When LiBaAlP$_2$ (C2/m, monoclinic) is calculated with DFT-r2SCAN, the energy separation ΔE to the next valence band is 0.03 eV.

We ran DFT-r2SCAN on CrPt$_2$Au (P4/mmm, tetragonal) and found that its interband contribution to ε$_2$ at 0.5 eV is 66, its interband contribution to ε$_2$ at 0.75 eV is 46, its interband contribution to ε$_2$ at 1 eV is 27, its interband contribution to ε$_2$ at 1.25 eV is 23, its interband contribution to ε$_2$ at 1.5 eV is 20 and its interband contribution to ε$_2$ at 2 eV is 33.

When Na$_2$CuNbS$_4$ (P-42m, tetragonal) is calculated with r2SCAN+rVV10, the energy separation ΔE to the next valence band is 0.00 eV.

We ran DFT-r2SCAN on NaCu$_2$H$_3$S$_2$O$_{10}$ (C2/m, monoclinic) and found that its volume per atom is 9.9 Å3/atom.

When SrNdCuSe$_2$S (Cmcm, orthorhombic) is calculated with DFT-r2SCAN (remark: 4f levels left out), the calculated bandgap is 1.27 eV.

We ran DFT-r2SCAN on La2YSn7 (Cmmm) and found that its resistivity–mean free path product along the worst axis is 72.1 ×10⁻¹⁶ Ω m².

When LiSr2Be(B2O5)(BO3) (P21/c) is calculated with DFT-HSE06, the calculated minimum direct band gap is 6.64 eV and the bandgap calculated with spin–orbit coupling (SOC) is 6.58 eV.

We ran DFT-r2SCAN on YSc$_2$ZnC (P4/mmm, tetragonal) and found that its volume per atom is 19.8 Å3/atom.

When RbPTeO$_5$ (P-1, triclinic) is calculated with DFT-r2SCAN, the n-type DOS effective mass is 3.1 m0, the conduction-band effective DOS at 300 K is 1.4e+20 cm^-3, the CB1–CB2 separation is 0.35 eV, the hole mass is 2.8 m0, the hole DOS mass m$_{dh}$ is 4.8 m0 and the effective valence band density of states (300 K) is 2.6e+20 cm^-3.

When Cs$_3$TmBi$_2$S$_6$ (C2/m, monoclinic) is calculated with r2SCAN+rVV10 (remark: 4f levels left out), the energy above hull (E$_{hull}$) is 0.0 meV atom⁻¹, the theoretical density is 5.56 g/cm^3 and the formation enthalpy with spin-orbit coupling is -1.301 eV atom⁻¹.

When Ce$_6$Mg$_{23}$Ge (Fm-3m, cubic) is calculated with DFT-r2SCAN, the volume per atom is 25.8 Å3/atom. In experiments on it, the volume is 25.92 Å³/atom (298 K, diffraction).

We ran DFT-r2SCAN on Ac$_2$CuAlO$_6$ (P4/mmm, tetragonal) and found that its valence-band hole effective mass within the ab plane is 0.31 m0.

When C$_{10}$H$_{10}$Cl$_3$MnN$_2$O (P-1, triclinic) is calculated with r2SCAN+rVV10, the average electron effective mass is 6.90 m0.

We ran r2SCAN shifted to the HSE06 gap on NH$_4$PbCl$_3$ (R3, rhombohedral) and found that its real part of the refractive index at 589 nm with the electric field perpendicular to c is 1.88 and its refractive index at 589 nm for light polarized along c is 1.94.

We ran DFT-r2SCAN on SrBiRhO$_6$ (P-31c, trigonal) and found that its ΔE$_f$ is -1.39 eV atom⁻¹.

We ran DFT-r2SCAN on LiPtGa$_2$ (Fm-3m, cubic) and found that its total DOS at the Fermi energy calculated with SOC is 0.21 per eV per atom.